Cu2HPS4 (P1)
functional: PBEsol
isotropic shear modulus μ (Hill approximation): 29.08 GPa
Hill Young's modulus E_H: 73.40 GPa
maximum zone-centre vibrational frequency of the computational cell: 2190 cm^-1
polycrystalline Poisson's ratio ν (Hill average): 0.262
speed of sound (longitudinal, polycrystalline): 4.960 km/s
aggregate shear-wave velocity V_S: 2.817 km/s

Ru5Rh2Al7 (P2/m), Co_{Rh} center, substitution level 1/4
functional: r²SCAN+rVV10
remark: doubtful: it includes the strain energy of another functional's geometry
substitutional energy: 1.45 eV

Cu2SnS3 (dicopper tin trisulfide) (Fdd2), (010) slab, 17.1-Å-thick slab
functional: HISS
calculated band-gap energy: 1.22 eV

fcc gold, substitutional vanadium, substitution level 1/27
functional: HLE17
DOS near E_F (about ±0.4 eV): 0.336 states/eV per atom
spin polarization near E_F: 19.90 %
largest single-site spin moment (m_max): 3.104 μ_B

Rb4AlIn2GaAs4O2 (P1)
functional: SevenNet-l3i5 (machine-learned potential)
volume: 27.8 A^3/atom

HoRu2Ge2 (I4/mmm), (100) slab, 8.4-Å-thick slab
functional: PET-OMat-S (machine-learned potential)
surface formation energy: 1.84 J/m²

1T-palladium diselenide, two-dimensional crystal, 1 monolayer
functional: HSE06+D3(BJ)
calculated band-gap energy: 1.08 eV
expt.: PdSe2 (puckered pentagonal layered, Pbca): band gap = 0.77 eV (few layers, film, 8 layers, 300 K, optical absorption)

Fe2Mn (P-3m1)
functional: PBEsol
volume: 10.7 A^3/atom